[GGA-PBE] Cr1 Mn2 Si1 in Fm-3m, No. 225: bulk modulus B0 = 265 GPa
[r²SCAN] Mg2 N2 U1 in P-3m1, No. 164 (remark: the magnetic order is undecided): net spin moment = 0.0 Bohr magnetons per atom
[r²SCAN] Os2HfIn in Fm-3m: density = 16.61 g cm⁻³, atomization energy per atom = 6.42 eV/atom, N(EF) = 0.765 per eV per atom
[r²SCAN] Fe2 Mn3 Se6 in P-3m1, No. 164: density = 5.09 g cm⁻³, atomization energy per atom = 3.76 eV/atom, N(EF) = 0.165 per eV per atom
[GGA-PBE] B1 F2 O1 Tl1 in Pnma, No. 62: volume per atom = 16 Å³/atom
[r²SCAN] Be5 Co4 V1 in P4/mmm, No. 123: density = 6.15 g cm⁻³, atomization energy per atom = 4.42 eV/atom, N(EF) = 0.68 per eV per atom
[LDA against the same mixture] Al3 B1 Nb5 in P63/mcm, No. 193, compare: mixture: LDA energy relative to the mixture of competing phases = 32 meV atom⁻¹
[HSE] Fe1 O3 Sc1 in R3m, No. 160: maximum local magnetic moment = 3.84 μ_B, net magnetization = 0.00 T, energy change from FM to the most stable non-FM ordering = -205 meV per magnetic atom [measured: Fe1 O3 Sc1 (R3c): ordered moment = 3.71 μB (for Fe, roughly, at 5 K)]
[r²SCAN] Co1 H4 Lu1 in Cmcm, No. 63: bulk modulus B0 = 92 GPa
[r2SCAN+U] Cu1 F6 Mn2 in P21/c, No. 14: maximum local magnetic moment = 4.21 μ_B, net magnetization = 0.00 T, energy change from FM to the most stable non-FM ordering = -38.9 meV per magnetic atom
[GGA-PBE] L10 CrPt in P4/mmm: formation energy from the elements = -0.3 eV/atom
[GGA-PBE] As7 K3 in R3m, No. 160: net spin moment = 0.0 Bohr magnetons per atom
[GGA-PBE] Al1 Li5 Se4 in P21/m, No. 11: volume per atom = 20 Å³/atom
[r²SCAN] O6 W2 Zn1 in P42/mnm, No. 136: net spin moment = 0.0 Bohr magnetons per atom
[r2SCAN+rVV10] S2 Te3 Zn5 in I-4m2, No. 119: net spin moment = 0.0 Bohr magnetons per atom
[r²SCAN] Co5 Fe12 Y2 in R-3m, No. 166: formation energy from the elements = 0.0 eV/atom
[vdW-DF-cx] tin(II) bromide in Pnma, No. 62: formation energy from the elements = -0.8 eV/atom [measured: formation enthalpy = -61.5 kcal/mol]
[r²SCAN] Ge2 Ir1 Y1 in Immm, No. 71: net spin moment = 0.0 Bohr magnetons per atom
[r²SCAN] Fe3 Hf4 Mn5 in Amm2, No. 38: maximum local magnetic moment = 2.93 μ_B, net magnetization = 0.73 T, unsigned degree of spin polarisation at EF = 29 %
[r²SCAN] yttrium(III) telluride in Fddd, No. 70: bulk modulus B0 = 33 GPa
[r²SCAN] La1 S1 Se1 in Immm, No. 71: formation energy from the elements = -2.1 eV/atom
[r²SCAN] zinc tantalate in P42/mnm, No. 136: density = 8.42 g cm⁻³, energy relative to competing phases = 7 meV atom⁻¹, atomization energy per atom = 6.61 eV/atom
[r²SCAN] Cu1 K1 O4 V1 in C2/c, No. 15: volume per atom = 15 Å³/atom
[LAK] K2 Li1 P1 in P63/mmc, No. 194: net spin moment = 0.0 Bohr magnetons per atom